DFT results

formula & space group & system & observed & method & remark & result \\
\hline
AgSbPCl & Amm2, orthorhombic & under 1.5 GPa pressure & - & PBE+D3(BJ) & - & lattice parameter along the a axis 3.952 Å; unit-cell parameter b 3.774 Å; c-axis lattice parameter 22.27 Å; theoretical density 5.920 g/cm^3; mean nearest-neighbour (NN) spacing 2.602 Å; shortest Sb–neighbor distance in the first coordination shell 2.627 Å \\
Zn6S2Se3Te & Cm & -2.4% uniaxial strain along [010] & - & DFT-PBEsol & - & lattice parameter along the a axis 13.19 Å; unit-cell parameter b 3.882 Å; c-axis lattice parameter 11.36 Å; theoretical density 5.185 g/cm^3; mean nearest-neighbour (NN) spacing 2.383 Å; shortest S–neighbor distance in the first coordination shell 2.318 Å \\
Rh2O3(II)-type In$_{2}$O$_{3}$ & - & under biaxial strain of -0.5% in the (100) plane & In2O3 (Pbcn): a = 7.929, b = 5.482, c = 5.59 Å (powder, on the paper's own axes); unstrained In2O3 (cubic, Tl2O3 type, Ia-3): density 7.143 g/cm³ & DFT-PBE & - & lattice parameter along the a axis 8.131 Å; unit-cell parameter b 5.565 Å; c-axis lattice parameter 5.656 Å; theoretical density 7.205 g/cm^3; mean nearest-neighbour (NN) spacing 2.164 Å; shortest In–neighbor distance in the first coordination shell 2.158 Å \\
Al$_{8}$C$_{3}$Sn$_{3}$ & C2/m, monoclinic & under 2.5 GPa pressure & - & DFT-PBEsol & - & lattice parameter along the a axis 21.59 Å; unit-cell parameter b 3.232 Å; c-axis lattice parameter 7.052 Å; theoretical density 4.297 g/cm^3; mean nearest-neighbour (NN) spacing 2.134 Å; shortest Sn–neighbor distance in the first coordination shell 2.631 Å \\
Zn$_{2}$SnGeO$_{6}$ & R3, rhombohedral & under biaxial strain of -1.5% in the (0001) plane & - & DFT-PBE & - & lattice parameter along the a axis 5.144 Å; c-axis lattice parameter 13.95 Å; theoretical density 6.516 g/cm^3; mean nearest-neighbour (NN) spacing 1.954 Å; shortest Zn–neighbor distance in the first coordination shell 1.989 Å; first-shell Zn bond distance (max.) 2.006 Å \\
WMo3SeTe7 & P3m1 & +3% uniaxial strain along [11-20] & - & rev-vdW-DF2 & - & lattice parameter along the a axis 3.514 Å; c-axis lattice parameter 27.72 Å; theoretical density 7.947 g/cm^3; mean nearest-neighbour (NN) spacing 2.696 Å; shortest W–neighbor distance in the first coordination shell 2.724 Å; first-shell W bond distance (max.) 2.746 Å \\
Sn4S5Se3 & Cm & -2.4% biaxial strain in the (001) plane & - & DFT-PBEsol & - & lattice parameter along the a axis 12.53 Å; unit-cell parameter b 7.243 Å; c-axis lattice parameter 7.468 Å; theoretical density 5.151 g/cm^3; mean nearest-neighbour (NN) spacing 2.590 Å; shortest Sn–neighbor distance in the first coordination shell 2.548 Å \\
HfZrTi$_{2}$Si$_{4}$ & Pm, monoclinic & under biaxial strain of +0.5% in the (001) plane & - & DFT-PBE & - & lattice parameter along the a axis 5.189 Å; unit-cell parameter b 3.737 Å; c-axis lattice parameter 6.754 Å; theoretical density 6.059 g/cm^3; mean nearest-neighbour (NN) spacing 2.553 Å; shortest Hf–neighbor distance in the first coordination shell 2.680 Å \\
MnFe$_{2}$Pt$_{4}$Ni$_{5}$ & Pmm2, orthorhombic & - & - & DFT (LDA) & - & lattice parameter along the a axis 3.621 Å; unit-cell parameter b 3.640 Å; c-axis lattice parameter 10.98 Å; theoretical density 14.23 g/cm^3; mean nearest-neighbour (NN) spacing 2.539 Å \\
Fe$_{3}$NiCr$_{2}$O$_{8}$ & C2/m, monoclinic & - & - & PBE+U & - & lattice parameter along the a axis 10.45 Å; unit-cell parameter b 5.971 Å; c-axis lattice parameter 10.46 Å; β (conventional cell) 110.0 deg \\
Ti4Ni4Si7 & I4/mmm & - & a = 12.575, c = 4.945 Å (Co4Zr4Ge7 type) & DFT-PBE & - & lattice parameter along the a axis 12.57 Å; c-axis lattice parameter 4.949 Å \\
Ga$_{2}$Al$_{3}$P$_{3}$As$_{2}$ & R3m, rhombohedral & +1.5% uniaxial strain parallel to [0001] & - & DFT-PBE & - & lattice parameter along the a axis 3.947 Å; c-axis lattice parameter 49.21 Å; theoretical density 3.474 g/cm^3; mean nearest-neighbour (NN) spacing 2.421 Å; shortest As–neighbor distance in the first coordination shell 2.447 Å; first-shell As bond distance (max.) 2.508 Å \\
In$_{2}$Al$_{2}$PBi$_{3}$ & Pmm2, orthorhombic & under biaxial strain of +2.4% in the (010) plane & - & DFT-PBEsol & - & lattice parameter along the a axis 4.579 Å; unit-cell parameter b 8.753 Å; c-axis lattice parameter 6.439 Å; theoretical density 6.058 g/cm^3; mean nearest-neighbour (NN) spacing 2.643 Å; shortest Bi–neighbor distance in the first coordination shell 2.775 Å \\
Ba$_{2}$ZrTiO$_{6}$ & P4/mmm, tetragonal & -1% uniaxial strain parallel to [001] & - & DFT-PBEsol & - & lattice parameter along the a axis 4.104 Å; c-axis lattice parameter 8.039 Å; theoretical density 6.251 g/cm^3; mean nearest-neighbour (NN) spacing 2.164 Å; shortest O–neighbor distance in the first coordination shell 1.916 Å; first-shell O bond distance (max.) 2.104 Å \\
HfZrO$_{4}$ & Pc, monoclinic & +1.5% uniaxial strain parallel to [001] & - & DFT-PBEsol & - & lattice parameter along the a axis 5.105 Å; unit-cell parameter b 5.154 Å; c-axis lattice parameter 5.349 Å; theoretical density 7.992 g/cm^3; mean nearest-neighbour (NN) spacing 2.071 Å; shortest Hf–neighbor distance in the first coordination shell 2.032 Å \\
Ti$_{4}$AlSiC$_{2}$ & Pm, monoclinic & under 5 GPa pressure & - & DFT-PBEsol & - & lattice parameter along the a axis 4.680 Å; unit-cell parameter b 2.978 Å; c-axis lattice parameter 7.346 Å; theoretical density 4.422 g/cm^3; mean nearest-neighbour (NN) spacing 2.147 Å; shortest C–neighbor distance in the first coordination shell 2.029 Å \\
MoNbS2Se2 & P3m1 & - & - & PBE+D3(BJ) & - & lattice parameter along the a axis 3.285 Å; c-axis lattice parameter 12.24 Å; theoretical density 5.963 g/cm^3; mean nearest-neighbour (NN) spacing 2.474 Å \\
CsCl-type RuAl & - & +1% uniaxial strain parallel to [111] & unstrained RuAl (Pm-3m): a = 2.992 Å (quoted from Fleischer et al.); unstrained RuAl (CsCl type (B2), Pm-3m): density 7.87 g/cm³ (theoretical density) & DFT-PBE & - & lattice parameter along the a axis 3.008 Å; theoretical density 7.813 g/cm^3; mean nearest-neighbour (NN) spacing 2.598 Å; shortest Ru–neighbor distance in the first coordination shell 2.598 Å; first-shell Ru bond distance (max.) 2.627 Å; average lateral strain -0.245 % \\
Ca$_{2}$RuMnO$_{6}$ & P2$_{1}$/c, monoclinic & - & - & PBE+U & - & lattice parameter along the a axis 5.447 Å; unit-cell parameter b 5.623 Å; c-axis lattice parameter 9.260 Å; β (conventional cell) 125.4 deg \\
Ta3CN2 & Amm2 & - & - & DFT-PBEsol & - & lattice parameter along the a axis 2.912 Å; unit-cell parameter b 9.153 Å; c-axis lattice parameter 5.170 Å; theoretical density 14.05 g/cm^3; mean nearest-neighbour (NN) spacing 2.087 Å; shortest Ta–neighbor distance in the first coordination shell 2.037 Å \\
CuZnS$_{2}$ & P$\bar{4}$m2, tetragonal & - & - & DFT-PBE & - & lattice parameter along the a axis 3.738 Å; c-axis lattice parameter 5.446 Å; theoretical density 4.212 g/cm^3; mean nearest-neighbour (NN) spacing 2.301 Å \\
LaLuAl2O6 & P-3m1 & +2.25% biaxial strain in the (11-20) plane & - & DFT-r2SCAN & - & lattice parameter along the a axis 3.577 Å; c-axis lattice parameter 11.66 Å; theoretical density 6.115 g/cm^3; mean nearest-neighbour (NN) spacing 1.945 Å; shortest Al–neighbor distance in the first coordination shell 1.801 Å; first-shell Al bond distance (max.) 1.822 Å \\
ZrNbN2 & Imma & -0.5% uniaxial strain along [100] & - & DFT-r2SCAN & - & lattice parameter along the a axis 6.336 Å; unit-cell parameter b 8.997 Å; c-axis lattice parameter 6.371 Å; theoretical density 7.760 g/cm^3; mean nearest-neighbour (NN) spacing 2.241 Å; shortest Nb–neighbor distance in the first coordination shell 2.232 Å \\
Bi$_{2}$FeAlO$_{6}$ & R3, rhombohedral & under biaxial strain of +3% in the (0001) plane & - & DFT-r2SCAN & not the ground state & lattice parameter along the a axis 5.647 Å; c-axis lattice parameter 13.48 Å; theoretical density 7.987 g/cm^3; mean nearest-neighbour (NN) spacing 2.002 Å; shortest Al–neighbor distance in the first coordination shell 1.902 Å; first-shell Al bond distance (max.) 2.020 Å \\
HfZrTi2O8 & Pm & - & - & DFT-PBE & - & lattice parameter along the a axis 6.238 Å; unit-cell parameter b 3.896 Å; c-axis lattice parameter 9.381 Å; theoretical density 3.595 g/cm^3; mean nearest-neighbour (NN) spacing 1.897 Å; β (conventional cell) 91.38 deg \\
AuCuSn8 & C222 & +1% biaxial strain in the (001) plane & - & DFT-PBE & - & lattice parameter along the a axis 6.713 Å; unit-cell parameter b 11.82 Å; c-axis lattice parameter 6.479 Å; theoretical density 7.817 g/cm^3; mean nearest-neighbour (NN) spacing 2.829 Å; shortest Au–neighbor distance in the first coordination shell 2.911 Å \\
fluorite-type PtIn$_{2}$ & - & - & a = 6.35 Å (C1 (fluorite or antifluorite type)), density 10.94 g/cm³ (damiaoite, given as specific gravity) & DFT-PBEsol & - & lattice parameter along the a axis 6.373 Å; theoretical density 10.90 g/cm^3; mean nearest-neighbour (NN) spacing 2.760 Å; shortest Pt–neighbor distance in the first coordination shell 2.760 Å; first-shell Pt bond distance (max.) 2.760 Å \\
BiMn$_{2}$SbO$_{6}$ & R3, rhombohedral & non-spin-polarized & - & DFT-PBE & - & lattice parameter along the a axis 5.469 Å; c-axis lattice parameter 13.37 Å; theoretical density 7.717 g/cm^3; mean nearest-neighbour (NN) spacing 2.007 Å \\
Cs3CuO & P63/mmc & +1% uniaxial strain along [1-100] & - & DFT-PBEsol & - & lattice parameter along the a axis 7.830 Å; c-axis lattice parameter 6.972 Å; theoretical density 4.326 g/cm^3; mean nearest-neighbour (NN) spacing 2.984 Å; shortest Cu–neighbor distance in the first coordination shell 3.870 Å; first-shell Cu bond distance (max.) 4.221 Å \\
CrFeB8 & P2/m & -1.5% uniaxial strain along [100] & - & DFT-PBEsol & - & lattice parameter along the a axis 4.506 Å; unit-cell parameter b 2.935 Å; c-axis lattice parameter 5.352 Å; theoretical density 4.560 g/cm^3; mean nearest-neighbour (NN) spacing 1.771 Å; shortest Cr–neighbor distance in the first coordination shell 2.014 Å \\
Mg$_{4}$Zn$_{3}$O$_{7}$ & R3m, rhombohedral & - & - & DFT-PBEsol & - & lattice parameter along the a axis 3.000 Å; c-axis lattice parameter 51.27 Å; theoretical density 5.053 g/cm^3; mean nearest-neighbour (NN) spacing 2.111 Å; shortest O–neighbor distance in the first coordination shell 2.097 Å; first-shell O bond distance (max.) 2.139 Å \\
hcp Li & - & - & a = 3.111 Å (hexagonal), density 0.544 g/cm³ (hcp, 78 K, X-ray diffraction) & DFT-PBE & - & lattice parameter along the a axis 3.029 Å; c-axis lattice parameter 5.072 Å; theoretical density 0.572 g/cm^3; mean nearest-neighbour (NN) spacing 3.029 Å; shortest Li–neighbor distance in the first coordination shell 3.029 Å; first-shell Li bond distance (max.) 3.080 Å \\